{"formula": "La2PtO4", "sg": "No. 139", "xc": "PBE", "volume [Å³ per atom]": 15.4}
{"formula": "Bi2S3", "case": "2D form", "xc": "PBEsol", "hole effective mass (harmonic mean over directions) [m_e]": 0.603}
{"formula": "CdZn5As4", "sg": "No. 111", "xc": "LDA", "remark": "doubtful", "electronic density of states near the Fermi level (within about 0.2 eV) [states/eV per atom]": 0.182}
{"formula": "hexagonal LiO", "sg": "No. 194", "case": "uniaxial strain ∥ [11-20]: +1.6%", "xc": "PBE", "lowest optical-branch frequency at the BZ center (negative for an imaginary mode) [cm⁻¹]": 124.2, "one-third of the trace of the high-frequency dielectric tensor": 3.155, "n_∞ (orientational average)": 1.776}
{"formula": "InVTe4", "sg": "No. 10", "case": "ε_biax = +1.5% in the (001) plane", "xc": "PBE+D3(BJ)", "electronic density of states near the Fermi level (within about 0.2 eV) [states/eV per atom]": 0.757, "spin polarization near E_F [%]": 16.90, "largest local spin magnetic moment μ_spin [Bohr magnetons]": 0.995, "energy difference ΔE with respect to the unstrained lattice [meV/atom]": 1.899, "mean in-plane normal stress in the tension-positive convention [GPa]": 0.794}
{"formula": "Cu2InAlO4", "sg": "No. 12", "case": "uniaxial strain ∥ [010]: +0.8%", "xc": "LDA", "volume [Å³ per atom]": 11.5}
{"formula": "In2TeSe", "sg": "R3m", "xc": "PBE+D3(BJ)", "lowest optical-branch frequency at the BZ center (negative for an imaginary mode) [cm⁻¹]": 35.10}
{"formula": "MgTe3", "sg": "No. 113", "xc": "HSE06@PBE", "calculated E_gap [eV]": 0.99}
{"formula": "L12 La3In", "xc": "PBEsol", "volume [Å³ per atom]": 30.6, "measured": "volume 32.88 Å³/atom (diffraction)"}
{"formula": "AlB2-type HfB2", "sg": "P6/mmm", "xc": "PBEsol", "electronic density of states near the Fermi level (within about 0.2 eV) [states/eV per atom]": 0.096}
{"formula": "CdZnTe2", "sg": "No. 156", "case": "ε_biax = +0.75% in the (0001) plane", "xc": "PBE", "lowest optical-branch frequency at the BZ center (negative for an imaginary mode) [cm⁻¹]": 32.86}
{"formula": "magnetite (Fe3O4)", "case": "under 4 GPa pressure", "xc": "PBEsol", "volume [Å³ per atom]": 9.9, "measured": "Fe3O4 (Fd-3m) at ambient pressure: volume 10.56 Å³/atom (diffraction)"}
{"formula": "perovskite-type RbNbO3", "sg": "No. 38", "case": "uniaxial strain ∥ [001]: +1.2%", "xc": "rev-vdW-DF2", "energy difference ΔE with respect to the unstrained lattice [meV/atom]": 0.661, "σ (uniaxial, tension positive) [GPa]": 1.237}
{"formula": "TiWRuAl2", "sg": "No. 107", "case": "uniaxial strain ∥ [100]: -1%", "xc": "LAK", "electronic density of states near the Fermi level (within about 0.2 eV) [states/eV per atom]": 0.636}
{"formula": "Ba2YTaO6", "sg": "No. 123", "xc": "HSEsol", "calculated min. direct gap [eV]": 4.020, "measured": "Ba2YTaO6 (Fm-3m): band gap 4.6 eV (powder, diffuse reflectance)"}
{"formula": "rock salt TiN", "xc": "LDA", "remark": "without LO-TO splitting", "highest Γ-point phonon frequency [cm⁻¹]": 552}